When a EuH2(001) slab (Pnma, No. 62) (thickness t = 10.4 Å) is calculated with HSE06 (remark: doubtful: it includes the strain energy of another functional's geometry), the surface energy σ is 0.71 J m⁻².
When a neutral vacant Rh site (VRh) in CrIr2Rh (I-4m2, No. 119) (32-atom host supercell) is calculated with SCAN+rVV10, the near-Fermi-level density of states (DOS, window half-width ≈ 0.4 eV) is 0.931 states/eV per atom, the near-E_F spin polarization is 12.04 %, the total magnetization of the cell is 16.95 Bohr magnetons and the maximum local spin moment is 2.536 Bohr magnetons.
When BaYIn2 (P4/mmm, No. 123) is calculated with r²SCAN-L, the near-Fermi-level density of states (DOS, window half-width ≈ 0.4 eV) is 0.659 states/eV per atom.
We ran r²SCAN on a Bi atom occupying a Cu lattice site (BiCu) in L12 PdCu3 (site fraction 1/24) and found that its substitution energy E_sub is 0.62 eV.
We ran PBEsol on a B atom occupying a Si lattice site (BSi) in eulytine (Bi4Si3O12) (site fraction 1/6) and found that its calculated largest energy gap near the Fermi level is 3.789 eV and its calculated energy gap between occupied and unoccupied states is 0.000 eV. In the lab, undoped Bi4Si3O12 (I-43d) shows an optical gap of 4.35 eV (single crystal, transmission cut-off wavelength).
We ran SevenNet-0 (machine-learned potential) on Hf2Zr2SeS3Te4 (Cm, No. 8) (remark: doubtful: it includes the strain energy of another functional's geometry) and found that its ΔE_mix vs. P-3m1 HfZrSe2Te2 and P-3m1 HfZrS2Te2 is -0.468 meV per atom.
When SrNi2F6 (P-31m, No. 162) is calculated with SevenNet-0 (machine-learned potential) (remark: without LO-TO splitting), the highest Γ-point phonon frequency is 421 1/cm.
When a Mn2FeCo(11-20) slab (R3m, No. 160) (thickness t = 3.6 Å) is calculated with PBEsol (remark: doubtful: the cells may be in different spin or electronic states, so their differences needn't come from the stated change), the net spin moment is 1.75 μB/atom.
We ran r²SCAN+D3(BJ) on the neutral Al self-interstitial (Al_i) in SrCaAl4O8 (Imm2, No. 44) (42-atom host supercell) and found that its total magnetization of the cell is 1 Bohr magnetons and its maximum local spin moment is 0.072 Bohr magnetons.
When Bi2Sb4S4Te5 (Cm) is calculated with r²SCAN+D3(BJ), the lattice constant a is 21.56 Å, the unit-cell edge length b is 4.154 Å, the c is 11.31 Å, the density is 6.178 g/cc, the mean nearest-neighbour distance is 2.823 Å and the conventional unit-cell parameter β is 117.5 degrees.
When CrRh2 (Cmcm) is calculated with LDA, the near-Fermi-level density of states (DOS, window half-width ≈ 0.2 eV) is 0.895 states/eV per atom.
When KAg3ZrSe2S2 (Cmm2, No. 35) is calculated with MS-PBEl, the calculated E_gap is 1.47 eV.
When a neutral vacant Ti site (VTi) (next to 8 Al and 4 Ti) in Ti5TaAl6 (Cmmm, No. 65) (36-atom host supercell) is calculated with PBEsol, the near-Fermi-level density of states (DOS, window half-width ≈ 0.4 eV) is 0.812 states/eV per atom.
When the (0001) surface of Mg2In7 (P-31m) (21.9 Å film) is calculated with BEEF-vdW (remark: doubtful: the k-mesh, or the interpolation on it, may be too coarse), the near-Fermi-level density of states (DOS, window half-width ≈ 0.2 eV) is 0.381 states/eV per atom.
We ran TASK on ZrTi2Te4 (C2/m, No. 12) and found that its near-Fermi-level density of states (DOS, window half-width ≈ 0.2 eV) is 0.645 states/eV per atom.
When a neutral vacant As site (VAs) (site 1 of 4) in InAl5As6 (R3, No. 146) (24-atom host supercell) is calculated with PBEsol (remark: doubtful), the total magnetization of the cell is 0.349 Bohr magnetons and the maximum local spin moment is 0.019 Bohr magnetons.
When MgAg2TiS4 (I-4) is calculated with PET-OMat-S+D3(BJ) (machine-learned potential), the elastic modulus C44 is 7.51 GPa, the Poisson's ratio (Voigt–Reuss–Hill average) is 0.437, the polycrystalline longitudinal elastic wave velocity v_l is 4.364 km s⁻¹, the transverse elastic wave velocity in the polycrystal is 1.457 km s⁻¹ and the elastic-constant Debye temperature T_D is 175.8 K.
When MgScPd4Ga2 (R-3m, No. 166) is calculated with r²SCAN, the V/N is 15.4 Å³/atom.
When the (001) surface of Sc3BiTe2 (Immm) (6.2 Å film) is calculated with vdW-DF3-opt2, the work function is 3.43 eV.
We ran HSE06 on a Ta atom occupying a Zr lattice site (TaZr) in ZrTiSn (P4/nmm, No. 129) (site fraction 1/8) and found that its substitution energy E_sub is 1.44 eV.
When a FeIrGa(10-10) slab (P-62m, No. 189) (thickness t = 4.1 Å) is calculated with PBEsol+SOC, the near-Fermi-level density of states (DOS, window half-width ≈ 0.2 eV) is 1.056 states/eV per atom, the maximum local spin moment is 2.745 Bohr magnetons and the highest atom-resolved orbital moment m_L in absolute value is 0.126 Bohr magnetons.
We ran HSE06 on a Sc3As2S(010) slab (Immm, No. 71) (thickness t = 5.3 Å) (remark: doubtful) and found that its work function is 3.36 eV.
We ran r²SCAN on La3NOS2 (C2/m, No. 12) and found that its ΔE_f is -2.67 eV/atom.
We ran HSE06 on TaH2 (Fm-3m) (remark: doubtful: it includes the strain energy of another functional's geometry) and found that its ΔE_f is -0.13 eV/atom.